Compound & Space group & Case & Method & Remark & Result & experiment \\
\hline
CdZnSeTe & R3m, #160 & (10-10) in-plane biaxial strain of +1.2% & DFT (PBE) & - & ΔE vs. the undeformed cell 1.755 meV atom⁻¹; average of the two in-plane principal stresses (tension taken as positive) 0.810 GPa & - \\
WZ GaAs & - & - & hybrid DFT (HSE06) & - & calculated E$_g$ 1.2 eV & GaAs (phase not stated): band gap = 1.42 eV (approximate, undoped) \\
SnGeSi$_2$O$_8$ & Immm, #71 & +2% strain along [100], no Poisson relaxation & PBE+D3 & - & calculated direct band gap 2.300 eV & - \\
CdZn$_9$ & Amm2, #38 & (001) in-plane biaxial strain of +0.75% & DFT (PBEsol) & doubtful & ΔE vs. the undeformed cell 0.481 meV atom⁻¹ & - \\
HgZnSe$_2$ & P-3m1, #164 & - & r2SCAN+D3(BJ) & - & effective mass of electrons 0.13 m_e & - \\
t-HfO$_2$ & - & - & DFT (PBE) & - & density ρ 10.38 g/cm³; unit cell dimension a 3.589 Å; c 5.229 Å & HfO2 (phase not stated): density = 10 g/cm³ \\
HfTa$_2$O$_6$ & P-3m1, #164 & - & MACE-MPA-0 (machine-learned potential) & doubtful: it relaxed to a cell whose proportions differ from the given one's by over 8% & B$_0$ 293 GPa & - \\
MgZnO$_2$ & R-3m, #166 & [0001] axis strained uniaxially by -2.25% & DFT (r2SCAN) & - & total (electronic + ionic) dielectric constant 15 & - \\
HfTiW$_2$Mo$_2$ & Imm2, #44 & (001) in-plane biaxial strain of +2% & DFT (PBEsol) & - & unit cell dimension a 5.333 Å; b-axis lattice constant 5.403 Å; c 7.278 Å; density ρ 12.45 g/cm³; nearest-neighbor distance averaged over all atoms 2.762 Å; shortest W–neighbor distance in the first coordination shell 2.625 Å & - \\
HfSnS$_4$ & Cmmm, #65 & (001) in-plane biaxial strain of +2% & DFT (PBE) & - & volume 24 A^3/atom & - \\
MnFe$_4$Co$_2$Ni$_3$ & P4mm, #99 & with the lattice vectors of MnFe$_4$Pd$_2$Ni$_3$ & DFT (PBEsol) & - & DOS near E$_F$ (about ±0.2 eV) 0.947 states/eV per atom; spin polarisation near the Fermi level -55.48 %; maximum spin magnetic moment on a single atom 3.279 μB & - \\
Al$_2$PAs & R3m, #160 & - & PBE+D3(BJ) & - & calculated direct band gap 2.224 eV & - \\
fluorite-type LaH$_2$ & Fm-3m, #225 & - & rev-vdW-DF2 & - & B$_0$ 70 GPa & bulk modulus = 66.7 GPa (at room temperature, by high-pressure x-ray diffraction) \\
zinc-blende AlP & - & - & PBE0 & - & calculated E$_g$ 3.1 eV & band gap = 2.5 eV (4 K, excitonic edge of the indirect gap) \\
Zr$_3$CN$_2$ & C2/m, #12 & - & DFT (PBEsol) & - & volume 12 A^3/atom & - \\
Sr$_2$CaMoO$_6$ & Fm-3m, #225 & - & hybrid DFT (HSE06) & - & calculated direct band gap 3.495 eV & Sr2CaMoO6 (P21/c): optical gap = 2.7 eV (at room temperature, from the onset of optical absorption) \\
Si3Sn & P-4m2 & +1.6% biaxial strain in the (001) plane & DFT-LDA & without LO-TO splitting & highest phonon wavenumber at q = 0 (without LO–TO splitting) 445 1/cm & - \\
Ti$_8$CN$_7$ & Cmmm, #65 & (001) in-plane biaxial strain of +3% & GFN1-xTB (tight binding) & - & volume 10 A^3/atom & - \\
Ba$_2$TiO$_4$ & I4/mmm, #139 & with the lattice vectors of Ba$_2$HfO$_4$ & DFT (PBE) & - & calculated direct band gap 1.882 eV & - \\
Rb$_2$BiNbO$_6$ & Fm-3m, #225 & - & DFT (r2SCAN) & - & density ρ 6.725 g/cm³; nearest-neighbor distance averaged over all atoms 2.195 Å; unit cell dimension a 8.251 Å; mean distance d$_{avg}$ of the 6 nearest atoms from the Bi site 2.128 Å & - \\
LaLuO$_3$ & P2$_1$/m, #11 & (001) in-plane biaxial strain of +2% & DFT (PBEsol) & doubtful & effective mass of electrons 1.34 m_e & - \\
Lu$_2$Bi$_2$AsCl & P3m1, #156 & - & r2SCAN+rVV10 & - & volume 28 A^3/atom & - \\
Sc$_2$GaAlO$_6$ & R3, #146 & - & HSEsol & - & calculated direct band gap 6.417 eV & - \\
Co3NiAl4 & R3 & -1% uniaxial strain along [11-20] & MEAM (force field) & - & ΔE vs. the undeformed cell -5.774 meV atom⁻¹; σ$_{uniaxial}$ (tensile > 0) 0.570 GPa & - \\
RuAg & Cmmm, #65 & - & DFT (PBE) & - & DOS near E$_F$ (about ±0.2 eV) 1.072 states/eV per atom; Fermi-surface average of v$_F$ 4.371 10⁵ m/s; spin polarisation near the Fermi level 9.62 %; maximum spin magnetic moment on a single atom 0.841 μB & - \\
RuWMo$_2$ & Fm-3m, #225 & - & SevenNet-0 (machine-learned potential) & - & formation enthalpy 0.0 eV/atom & - \\
pyrite-type PdSe$_2$ & - & - & DFT (PBEsol) & - & VRH Poisson's ratio 0.389 & - \\
MoWTi2O8 & Cm & - & DFT (r2SCAN) & - & mean distance d$_{avg}$ of the 6 nearest atoms from the Mo site 2.029 Å & - \\
PbSe & Cmcm, #63 & [100] axis strained uniaxially by -1.2% & DFT-LDA & - & lowest zone-center optical phonon frequency (negative if imaginary) 34.89 1/cm & - \\
cubic Si$_3$N$_4$ & - & (110) in-plane biaxial strain of -0.8% & DFT (PBEsol) & - & effective mass of electrons 0.38 m_e & Si3N4 (amorphous): electron mass = 0.5 m_e (film, approximate value) \\
AlGaO3 & R3c & +2% biaxial strain in the (11-20) plane, other dimensions held & MACE-MPA-0 (machine-learned potential) & - & ΔE vs. the undeformed cell 11.07 meV atom⁻¹; average of the two in-plane principal stresses (tension taken as positive) 9.052 GPa & - \\
ZrNb2MoN4 & Cm & +3% biaxial strain in the (100) plane & RPBE & - & DOS near E$_F$ (about ±0.2 eV) 0.295 states/eV per atom & - \\